formula & space group & system & functional & remark & highest zone-center phonon [cm-1] & experimental value \\
\hline
akimotoite (MgSiO3) & - & under +2.25% shear between [11-20] and [0001] & rigid-ion Morse (force field) & without LO-TO splitting & 920 & unstrained MgSiO3 (R-3): highest zone-centre phonon 802 cm⁻¹ (powder, 293 K, Raman spectroscopy) \\
HgF & I4/mmm, tetragonal & under an applied pressure of 4 GPa & LDA+SOC & without LO-TO splitting & 349 & - \\
ZrHf2W & P4/mmm, tetragonal & - & DFT-PBEsol & without LO-TO splitting & 155 & - \\
Cu2AlBSe4 & I-4 & - & PET-OMAD-S (machine-learned potential) & without LO-TO splitting & 541 & - \\
Ga3Al2BAs6 & P3m1, trigonal & - & DFT-HSE06 & without LO-TO splitting & 655 & - \\
SrAuZn2Sn & I4mm, tetragonal & - & PET-MAD-S 1.6 (machine-learned potential) & without LO-TO splitting & 164 & - \\
Cs4AuHCl2 & P2/m, monoclinic & +1% uniaxial strain parallel to [010] & DFT-PBEsol & without LO-TO splitting & 413 & - \\
Cd2Cl3Br & Pmm2, orthorhombic & - & DFT (LDA) & without LO-TO splitting & 254 & - \\
CoPdNi2 & R3m, rhombohedral & -1.2% biaxial strain parallel to (0001) & EAM (force field) & without LO-TO splitting & 291 & - \\
Cd3STe2 & Imm2, orthorhombic & - & BEEF-vdW & without LO-TO splitting & 240 & - \\
CsKLiBi & R3m, rhombohedral & - & DFT-PBEsol & without LO-TO splitting & 241 & - \\
Hf3TaSe6Te2 & P2/m, monoclinic & - & rVV10 & without LO-TO splitting & 217 & - \\
GaN & R3m, rhombohedral & - & DFT-r2SCAN & without LO-TO splitting & 724 & GaN (F-43m): highest zone-centre phonon 552 cm⁻¹ \\
YRu2P2 & I4/mmm, tetragonal & - & DFT-HSE06 & without LO-TO splitting & 436 & - \\
Cd2Hg2ZnS5 & R3m, rhombohedral & +1.5% biaxial strain parallel to (0001) & DFT-HSE06 & without LO-TO splitting & 317 & - \\
Na2SrSnCl6 & R3 & - & DFT-PBEsol & without LO-TO splitting & 222 & - \\
ZnC2N2S2 & C2/m, monoclinic & - & r²SCAN+rVV10 & without LO-TO splitting & 2183 & - \\
Mn2N & P63/mmc, hexagonal & under biaxial strain of +3.6% in the (0001) plane, other dimensions fixed & DFT-r2SCAN & without LO-TO splitting & 521 & - \\
β-PbO2 & - & +0.5% biaxial strain parallel to (110) & SG4 & without LO-TO splitting & 605 & unstrained PbO2 (P42/mnm): highest zone-centre phonon 653 cm⁻¹ (Raman) \\
Ag2GeSe2Te & Cmc21 & - & PET-OMat-S (machine-learned potential) & without LO-TO splitting & 261 & - \\
Sr2SnTe3Se & Ama2 & - & MACE-MPA-0 (machine-learned potential) & without LO-TO splitting & 195 & - \\
BaPbBiTaO6 & Cm, monoclinic & - & DFT-HSE06 & doubtful: this method may have relaxed the cell to another structure than the given one; without LO-TO splitting & 796 & - \\
Sr2FeO2F2 & I4/mmm, tetragonal & - & PET-OMat-S (machine-learned potential) & without LO-TO splitting & 481 & - \\
CaIrCoSi2 & I-4m2, tetragonal & - & vdW-DF2 & without LO-TO splitting & 383 & - \\